{"compound": "La3SnO2", "space_group": "I4/mmm", "system": "neutral v_La (4-fold site), 30-atom cell, from the pure elements", "method": "r²SCAN", "formation energy E_f [eV]": 0.1}
{"compound": "TaNbGe4", "space_group": "C2/m", "system": "(100) surface, 8.5 Å film", "method": "r²SCAN", "average nearest-neighbor distance ⟨d_NN⟩ [Å]": 2.641, "slab thickness d between the centres of the outermost atoms [Å]": 6.644, "minimum distance between any two atoms [Å]": 2.620}
{"compound": "L12 TaCo3", "space_group": "Pm-3m", "method": "HSE12s", "DOS within ~0.4 eV of E_F [states/eV per atom]": 0.378}
{"compound": "TiWRu3Co3", "space_group": "P4mm", "system": "Hf_Ti, 1 in 4", "method": "r²SCAN+rVV10+SOC", "DOS within ~0.4 eV of E_F [states/eV per atom]": 1.051}
{"compound": "Pd3Ni5Ge4", "space_group": "Pm", "system": "Pt_Pd (site 1 of 3), 1 in 6", "method": "r²SCAN", "DOS within ~0.4 eV of E_F [states/eV per atom]": 0.476}
{"compound": "Sc2PTe2", "space_group": "R-3m", "system": "2D slab, 2 layers", "method": "r²SCAN+D3(BJ)", "average nearest-neighbor distance ⟨d_NN⟩ [Å]": 2.754, "distance between the outermost atomic planes [Å]": 16.96, "mean spacing of neighbouring layers [Å]": 10.11}
{"compound": "W6P5N", "space_group": "P-62m", "method": "rSCAN", "computed bandgap [eV]": 0.0}
{"compound": "RbCdInCl6", "space_group": "P312", "method": "DD-RSH-CAM", "computed widest band gap in the vicinity of the Fermi level [eV]": 7.308, "computed energy gap between occupied and unoccupied states [eV]": 7.308}
{"compound": "CuAl2Se3I", "space_group": "Cm", "method": "mBEEF", "remark": "doubtful", "direction-averaged hole mass m_h (harmonic mean) [mₑ]": 1.180}
{"compound": "MgHg2SSe2", "space_group": "P1", "method": "HSE", "B_0 [GPa]": 52}
{"compound": "Ge2SSe", "space_group": "Pmc21", "system": "2D slab, 3 layers", "method": "PBE0@PBE", "remark": "doubtful", "ionization potential [eV]": 5.0, "experimental value": "Ge2SSe (alloy, Pnma): ionisation energy = 5.6 eV (XPS)"}
{"compound": "NbMoO5", "space_group": "P4/nmm", "method": "mBEEF", "DOS within ~0.4 eV of E_F [states/eV per atom]": 0.332}
{"compound": "WN2 (tungsten dinitride)", "space_group": "P6422", "system": "(10-11) surface, 15.8 Å film", "method": "HSE", "computed bandgap [eV]": 0.9}
{"compound": "Zr8Au", "space_group": "I4/mmm", "system": "(100) surface, 9.5 Å film", "method": "mBEEF", "work function Φ [eV]": 3.4}
{"compound": "Pb3Cd3S4Se2", "space_group": "Cm", "system": "neutral S_Se (next to 3 Cd and 1 Pb), 36-atom cell, from the pure elements", "method": "HSE", "remark": "doubtful: it includes the strain energy of another functional's geometry", "formation energy E_f [eV]": -0.1}
{"compound": "Y3Cu2In3", "space_group": "P31m", "system": "neutral In_Cu, 24-atom cell", "method": "r²SCAN", "DOS within ~0.4 eV of E_F [states/eV per atom]": 0.553}
{"compound": "La5AuSn2", "space_group": "Pbam", "method": "GGA-PBEsol", "DOS within ~0.4 eV of E_F [states/eV per atom]": 1.031}
{"compound": "LuGe2TaO8", "space_group": "I-4", "system": "N_O (site 2 of 2), 1 in 16", "method": "GGA-PBEsol", "net spin magnetic moment per cell [μ_B]": 1, "largest local magnetic moment (spin contribution) [μ_B]": 0.560}
{"compound": "Lu2S2Te", "space_group": "Immm", "method": "B3LYP", "computed bandgap [eV]": 2.9}
{"compound": "CrRuIrGa", "system": "film with its surfaces parallel to the (110) planes, about 10 Å thick, with Mn for the outermost Cr", "method": "r²SCAN", "DOS within ~0.2 eV of E_F [states/eV per atom]": 0.521, "near-E_F spin polarization [%]": 35.77, "largest local magnetic moment (spin contribution) [μ_B]": 3.933}
{"compound": "Hf4S5Se2Te", "space_group": "Cm", "system": "neutral v_S (site 2 of 5), 24-atom cell, from the pure elements", "method": "MACE-MPA-0 (machine-learned potential)", "remark": "doubtful: it includes the strain energy of another functional's geometry", "formation energy E_f [eV]": 3.5}
{"compound": "SrZrPI", "space_group": "R3m", "system": "(11-20) surface, 4.0 Å film", "method": "rMS-RPBEl", "remark": "doubtful: it includes the strain energy of another functional's geometry", "surface energy σ [J m⁻²]": 0.5}
{"compound": "Ag2InSe2S", "space_group": "Cc", "system": "(010) surface, 12.5 Å film", "method": "GGA-PBEsol", "work function Φ [eV]": 5.6}
{"compound": "Ta4WC5", "space_group": "C2/m", "system": "(100) surface, 18.0 Å film", "method": "HSE", "remark": "doubtful: it includes the strain energy of another functional's geometry", "surface energy σ [J m⁻²]": 3.4}